DFT results

MACE-MPA-0 (machine-learned potential) run on In3PAsSb in P3m1 finished: compression modulus = 49 GPa
LDA run on PbMg4SeTe4 in R3m finished: volume per atom = 33.4 Å^3/atom
GW (G0W0 from LDA) run on gamma-In2S3, +1% biaxial strain in the (0001) plane finished: calculated minimum direct band gap = 1.766 eV [experiment: unstrained In2S3 (β, tetragonal, spinel type, I41/amd): smallest direct gap 2.03 eV]
PBEsol run on strontianite (SrCO3) in Pnma (remark: doubtful) finished: orientationally averaged effective hole mass (harmonic average) = 1.897 mₑ
LDA run on CrBr2 in P-1, +1% biaxial strain in the (001) plane finished: largest on-site spin moment = 4.020 μB
PBEsol run on MnNi2Ge in Fm-3m, on the lattice of MnNi2Sb finished: average DOS within approximately ±0.2 eV of the Fermi level = 0.694 states/eV per atom, average band velocity magnitude at EF = 4.055 10⁵ m/s, electron spin polarization in an energy window around EF = -21.30 %, Hill-averaged shear modulus GH = 10.55 GPa, Young's modulus (Voigt–Reuss–Hill average) = 30.48 GPa, C11 = 95.79 GPa
SevenNet-0+D3(BJ) (machine-learned potential) run on MoSeTe in P-6m2 (remark: without LO-TO splitting) finished: maximum zone-center phonon frequency (no LO-TO splitting) = 337 cm^-1
LDA run on fcc Ca in Fm-3m, at 2 GPa finished: average DOS within approximately ±0.2 eV of the Fermi level = 1.074 states/eV per atom, average band velocity magnitude at EF = 2.876 10⁵ m/s, isotropically averaged Drude plasma energy = 2.312 eV, orientationally averaged ρλ figure of merit = 24.93 10⁻¹⁶ Ω m²
r2SCAN+rVV10 run on Cu3Au3Sn2 in Amm2 finished: average DOS within approximately ±0.2 eV of the Fermi level = 0.251 states/eV per atom
r2SCAN run on Ca2FeP2O8 in C2/m finished: magnetic moment per atom = 0.00 μB per atom
LDA run on ordered Ga1.5Al0.5O3 in Cm, +2% uniaxial strain along [010] finished: calculated band gap = 2.56 eV [experiment: Ga1.5Al0.5O3 (alloy, monoclinic beta, C2/m): band gap 5.15 eV (film, XPS energy loss onset)]
PBEsol run on TiNbSi2 in P4/mmm finished: average DOS within approximately ±0.2 eV of the Fermi level = 0.634 states/eV per atom, average band velocity magnitude at EF = 3.736 10⁵ m/s
PBEsol run on WO2 in Fm-3m, at 6 GPa finished: wavenumber of the lowest-lying optical phonon at the Brillouin zone centre (negative if imaginary) = -141.6 cm^-1
WC run on AuTlSeTe in P3m1, at 2 GPa finished: volume per atom = 29.5 Å^3/atom
PBE run on TaNbMo3 in R3m, +3.6% uniaxial strain along [1-100] finished: lattice parameter a = 4.650 angstrom, c-axis lattice parameter = 13.82 angstrom, ρ_calc = 11.07 g/cm³, average distance from each atom to its closest neighbor = 2.729 angstrom, minimum first-shell coordination distance d_min of Ta = 2.766 angstrom, d_max from Ta to its first coordination shell = 3.247 angstrom
PBEsol run on Re3B in Cmcm finished: average DOS within approximately ±0.2 eV of the Fermi level = 0.547 states/eV per atom
PBEsol run on ordered Hf0.5Ti0.5NF in P-4m2 (remark: doubtful) finished: electron effective mass m* = 2.88 mₑ
LDA run on Ni3CuIn2 in P-6m2 finished: E_f = -0.02 eV/atom
PBEsol run on hcp V in P6_3/mmc finished: ρ_calc = 6.350 g/cm³, average distance from each atom to its closest neighbor = 2.577 angstrom, lattice parameter a = 2.577 angstrom, c-axis lattice parameter = 4.634 angstrom, ⟨d⟩ from the V site to its 12 NNs = 2.665 angstrom [experiment: V (bcc, Im-3m): density 6.1 g/cm³]
PET-OMAD-S (machine-learned potential) run on ordered Sn0.5Si1.5GeC in Cmm2 finished: wavenumber of the lowest-lying optical phonon at the Brillouin zone centre (negative if imaginary) = 63.79 cm^-1
r2SCAN+D3(BJ) run on ordered W0.5Mo0.5S1.25Se0.75 in P3m1, +1.2% biaxial strain in the (0001) plane finished: relative change in the (0001) interplanar spacing = -0.459 %
PET-OMat-S (machine-learned potential) run on ordered In0.5Ga0.5P0.5As0.5 in R3m, on the lattice of InGaPSb finished: compression modulus = 32 GPa
LAK run on ordered Ba0.5Sr0.5RuO3 in P4/mmm, +2% uniaxial strain along [110] finished: average DOS within approximately ±0.2 eV of the Fermi level = 0.262 states/eV per atom, electron spin polarization in an energy window around EF = -66.65 %, largest on-site spin moment = 1.445 μB
SevenNet-l3i5 (machine-learned potential) run on SbTaO4 in Cmmm (remark: without LO-TO splitting) finished: maximum zone-center phonon frequency (no LO-TO splitting) = 704 cm^-1